When the (001) surface plane of SeS (P4/mmm) (film 13.7 angstroms in thickness) is calculated with DFT (r2SCAN), the N(E) within ~0.2 eV of EF is 0.396 states/eV per atom.
When ordered AlTe0.5Se0.5 (P-6m2) is calculated with PBE+D3(BJ), the average volume per atom is 27 Å^3/atom.
When the (100) surface plane of TiSi (Cmmm) (film 5.4 angstroms in thickness) is calculated with rVV10, the N(E) within ~0.2 eV of EF is 0.977 states/eV per atom.
When a neutral single vacancy (v_Ir) in fcc Ir (27-atom cell, chemical potentials of the pure elements) is calculated with PET-OMat-S (machine-learned potential), the formation energy is 2.0 eV. Experimentally, Ir (Fm-3m) has a vacancy formation energy of 1.97 eV.
We ran DFT-PBEsol on hexagonal Gd2O3 (P-3m1) and found that its average volume per atom is 14 Å^3/atom. When Gd2O3 (Ia-3) is measured, the volume is 15.70 Å³/atom (diffraction).
We ran r2SCAN+D3(BJ) on normal spinel Mg2SnO4 (Fd-3m) (remark: doubtful: it includes the strain energy of another functional's geometry) and found that its E_f is -2.5 eV per atom.
We ran DFT-PBEsol on Bi substituting for Sn (site 1 of 3) in SnSiC2 (P3m1) (1 in 9) (remark: doubtful) and found that its net magnetic moment of the simulation cell (spin only) is 0.124 μ_B and its highest spin moment of any atom is 0.013 μ_B.
We ran DFT-PBE on the (111) surface of PdPt3 (Pm-3m) (9.1 Å film) and found that its work function Φ is 5.6 eV.
When Ru3FeCr4N2 (I4/mmm) is calculated with MACE-MPA-0 (machine-learned potential), the bulk modulus is 237 GPa.
We ran hybrid DFT (HSE06) on substitutional N on the S site (N_S) in ordered InSe0.5S0.5 (P6_3mc) (substituted fraction x = 1/8) (remark: doubtful) and found that its calculated width of the largest electronic gap close to EF is 0.601 eV.
We ran DFT-PBE on the (010) surface plane of SnSi3CGe3 (Cm) (film 7.6 angstroms in thickness) and found that its conduction band minimum below the vacuum level is 4.5 eV.
We ran DFT-PBEsol on a neutral Ga vacancy defect (v_Ga) in Ga2Li3 (R-3m) (simulation box of 35 atoms) and found that its mean outward NN displacement Δr around the defect is -0.154 Å and its maximum displacement of a host atom from its unrelaxed position is 2.215 Å.
We ran DFT (LDA) on ordered PtS0.5Te1.5 (P3m1) (remark: doubtful: it includes the strain energy of another functional's geometry) and found that its E_f is -0.4 eV per atom.
We ran DFT (LDA) on the (010) surface plane of NiCoGeSi (P2_1/m) (film 8.1 angstroms in thickness) (remark: doubtful: it includes the strain energy of another functional's geometry) and found that its specific surface energy is 2.2 J/m².
We ran WC on the (100) surface plane of CoFeB2 (Pmn2_1) (film 4.5 angstroms in thickness) and found that its work function Φ is 5.0 eV.
When CaCuP (P63/mmc) is calculated with DFT (r2SCAN) (remark: doubtful), the N(E) within ~0.2 eV of EF is 0.049 states/eV per atom.